According to PBEsol+D3, MgCdO2 (space group P3m1) (on the lattice of MgZnO2) has a calculated E_gap of 0.85 eV. According to DFT (PBE), tetragonal perovskite BaTiO3 (uniaxial [001] strain of -0.5%) has an E_strained − E_unstrained of 0.119 meV per atom and a uniaxial normal stress (compression negative) of -0.312 GPa. At the revTPSS level, NiAs-type ZrTe (space group P63/mmc) shows an enthalpy of formation of -0.97 eV atom⁻¹. According to DFT (PBEsol), tetragonal ScInAlN3 (space group I4mm) (uniaxial [110] strain of +1%) has a V/N of 10.9 Å³/atom. According to SevenNet-0 (machine-learned potential), ZnSiO3 (space group Ibam) (-1% uniaxial strain along [010]) has a V/N of 14.4 Å³/atom. In experiments on unstrained ZnSiO3 (C2/c), the volume is 11.05 Å³/atom (diffraction). At the optB88-vdW level, tetragonal Pb2WMoO8 (space group I-4) ((100) in-plane biaxial strain of +1.5%) (remark: doubtful) shows a harmonic average of the effective mass of holes over crystal directions of 1.676 m0. At the vdW-DF-C09 level, orthorhombic NiAsTe (space group Immm) shows a DOS within ~0.2 eV of EF of 0.625 states/eV per atom. According to DFT (PBE), triclinic TaVNb2O10 (space group P1) ((010) in-plane biaxial strain of -1.5%) has a maximum distance from Nb to its first-shell neighbors of 2.226 Å and a strain along the (010) plane normal of 1.529 %.